Q: What does DFT-LDA give for nickel oxide (space group No. 166)?
A: The V/N is 8 Å³ per atom.
Measurements on NiO (Fm-3m) find a volume of 9.12 Å³/atom (diffraction).

Task: estimate the PET-OMAD-S (machine-learned potential) result for In<sub>2</sub>AlN<sub>3</sub> (space group No. 156) (at 5 GPa).
Answer: V/N 13 Å³ per atom

Q: What does DFT-LDA give for Sc<sub>2</sub>SbBi (space group No. 194)?
A: The V/N is 25 Å³ per atom.

Task: estimate the rev-vdW-DF2 result for Ni<sub>6</sub>AlAs (space group No. 123).
Answer: V/N 11 Å³ per atom

Task: estimate the PET-OMAD-S+D3(BJ) (machine-learned potential) result for cubic boron arsenide (-1% axial strain in the [001] direction).
Answer: V/N 13 Å³ per atom
Measurements on unstrained BAs (F-43m) find a volume of 13.63 Å³/atom (diffraction).

Q: What does DFT (PBEsol) give for LaRu<sub>2</sub>Ga<sub>2</sub>B (space group No. 123)?
A: The V/N is 16 Å³ per atom.

Q: What does hybrid DFT (HSE06) give for Ba<sub>2</sub>SrS<sub>3</sub> (space group No. 71)?
A: The V/N is 31 Å³ per atom.

Q: What does DFT (PBEsol) give for Ba<sub>4</sub>Zn<sub>2</sub>BiAsSb<sub>2</sub> (space group No. 6)?
A: The V/N is 33 Å³ per atom.

Task: estimate the DFT (r2SCAN) result for BaSrRuCdO<sub>6</sub> (space group No. 8).
Answer: V/N 14 Å³ per atom

Q: What does PET-MAD-S 1.6 (machine-learned potential) give for In3BP4 (space group Amm2)?
A: The V/N is 22 Å³ per atom.

Q: What does PET-OMAD-S (machine-learned potential) give for palladium ditelluride (space group No. 164)?
A: The V/N is 24 Å³ per atom.
In experiments on it, the volume is 23.90 Å³/atom (113 K, diffraction).

Q: What does MACE-MPA-0 (machine-learned potential) give for AgGaSe2O8 (space group C2/m) (-3% biaxial strain in the (001) plane)?
A: The V/N is 15 Å³ per atom.

Task: estimate the vdW-DF3-opt2 result for CsAuCdTe<sub>2</sub> (space group No. 67).
Answer: V/N 36 Å³ per atom

Q: What does PET-MAD-S 1.6 (machine-learned potential) give for BaAl<sub>2</sub>Se<sub>2</sub>Te<sub>2</sub> (space group No. 66)?
A: The V/N is 33 Å³ per atom.

Q: What does hybrid DFT (HSE06) give for Sc<sub>2</sub>RuNi (space group No. 123)?
A: The V/N is 16 Å³ per atom.

Task: estimate the hybrid DFT (HSE06) result for YFeAl<sub>2</sub> (space group No. 63).
Answer: V/N 19 Å³ per atom

Task: estimate the optPBE-vdW result for ordered W<sub>0.5</sub>Mo<sub>0.5</sub>S<sub>1.5</sub>Te<sub>0.5</sub> (space group No. 156).
Answer: V/N 21 Å³ per atom

Task: estimate the hybrid DFT (HSE06) result for In<sub>3</sub>Al<sub>2</sub>GaP<sub>5</sub>Bi (space group No. 8).
Answer: V/N 25 Å³ per atom

Task: estimate the r2SCAN+SOC result for B20 PtAl (space group No. 198).
Answer: V/N 14 Å³ per atom

Q: What does OFR2 give for ordered AlP<sub>0.75</sub>As<sub>0.25</sub> (space group No. 160) (biaxially strained by -0.5% in the (0001) plane)?
A: The V/N is 21 Å³ per atom.

Q: What does MS-B86bl give for YRu6P4 (space group P-6m2)?
A: The V/N is 14 Å³ per atom.

Task: estimate the hybrid DFT (HSE06) result for SrPdAuSi<sub>2</sub> (space group No. 119) (+2.4% axial strain in the [110] direction).
Answer: V/N 19 Å³ per atom

Task: estimate the vdW-DF2 result for CdSiN<sub>2</sub> (space group No. 122) (biaxially strained by -1.5% in the (001) plane).
Answer: V/N 13 Å³ per atom

Task: estimate the optPBE-vdW result for ScZr2Al (space group P4/mmm).
Answer: V/N 21 Å³ per atom